DFT results

Compound	Space group	Theory	Mean atomic volume [Å³/atom]	experiment
KSr2Ni2O6	C2	r²SCAN+U	12.8	-
Mg2O	P4/nmm	r2SCAN	13.5	-
rhombohedral Sc2O3	R-3, no. 148	r2SCAN	11.9	Sc2O3 (Ia-3): volume = 11.96 Å³/atom (diffraction)
CaVC	C2/m	r2SCAN	16.5	-